First-principles data

crystal  space group  method  result  experiment
beryllonite (sodium beryllium phosphate)  -  LDA  lattice constant a 8.019 Å; lattice constant b 7.683 Å; lattice constant c 16.122 Å; cell angle β 119.77 degrees  -
η-TiNi3  P63/mmc  r2SCAN0  lattice constant a 5.004 Å; lattice constant c 8.186 Å  a = 5.09, c = 8.29 Å (DO24)
alpha-BeH2  Ibam  vdW-DF-cx  lattice constant a 4.055 Å; lattice constant b 8.902 Å; lattice constant c 7.630 Å  a = 4.16, b = 9.082, c = 7.707 Å (diffraction, on the paper's own axes)
Na2Ti2Sb2O  I4/mmm  PBE0  lattice constant a 4.204 Å; lattice constant c 16.437 Å  a = 4.144, c = 16.561 Å (anti-K2NiF4 type)
rock-salt calcium sulphide  Fm-3m, no. 225  vdW-DF3-opt2  lattice constant a 5.645 Å  a = 5.69 Å (powder, X-ray diffraction)
rock-salt lead(II) selenide  -  SCAN  lattice constant a 6.151 Å  a = 6.124 Å (cubic, 299 K)
ordered chalcopyrite zinc tin phosphide  -  AM05  lattice constant a 5.629 Å; lattice constant c 11.293 Å  a = 5.652, c = 11.305 Å (chalcopyrite, 298 K)
tetragonal Sr2ZnSn2OS6  P-421m, no. 113  optB88-vdW  lattice constant a 9.710 Å; lattice constant c 6.361 Å  a = 9.664, c = 6.33 Å (tetragonal)
orthorhombic La4FeSb2S10  Pbcm, no. 57  PBE  lattice constant a 15.163 Å; lattice constant b 7.661 Å; lattice constant c 13.251 Å  a = 15.066, b = 7.59, c = 13.341 Å (293 K, diffraction, on the paper's own axes)
wurtzite-derived zinc silicon nitride  -  RPBE  lattice constant a 5.318 Å; lattice constant b 6.359 Å; lattice constant c 5.104 Å  a = 5.246, b = 6.28, c = 5.022 Å (powder XRD, on the paper's own axes)
NZP-type RbTi2(PO4)3  -  vdW-DF3-opt2  lattice constant a 8.349 Å; lattice constant c 23.744 Å  a = 8.29, c = 23.53 Å (295 K, diffraction)
chalcopyrite zinc silicon arsenide  -  r2SCAN+D4  lattice constant a 5.584 Å; lattice constant c 10.888 Å  a = 5.61, c = 10.88 Å (chalcopyrite, 298 K)